In2GaAs3 (11-20) surface (P3m1, #156), d_slab = 4.2 Å by HSEsol => calculated band gap 2.16 eV
Sb2SeTe2 (Pm, #6) by MACE-MPA-0+D3(BJ) (machine-learned potential) => bulk modulus 33 GPa; vs measured: Sb2SeTe2 (R-3m): bulk modulus 44 GPa (powder, high-pressure X-ray diffraction)
TiMoN2 (P-3m1) by AM05 (remark: doubtful: it includes the strain energy of another functional's geometry) => formation energy -1.10 eV/atom
A15 Zr3Sn (Pm-3n), neutral Zr vacancy, 32-atom cell by GGA-PBEsol => density of states within about 0.4 eV of the Fermi level 1.211 states/eV per atom
cadmium(II) telluride (CdTe) by PBE+D3 => volume 35.1 Å³/atom; vs measured: volume 34.01 Å³/atom (diffraction)
B2 ScAg (110) surface (Pm-3m, #221), d_slab = 12.0 Å by r2SCAN+rVV10 => work function 3.78 eV
NaTmO2 (I41/amd) by SevenNet-0 (machine-learned potential) => volume 13.3 Å³/atom
MnFe2Ni3 (Pmmm, #47) by PET-OMat-S (machine-learned potential) => volume 11.4 Å³/atom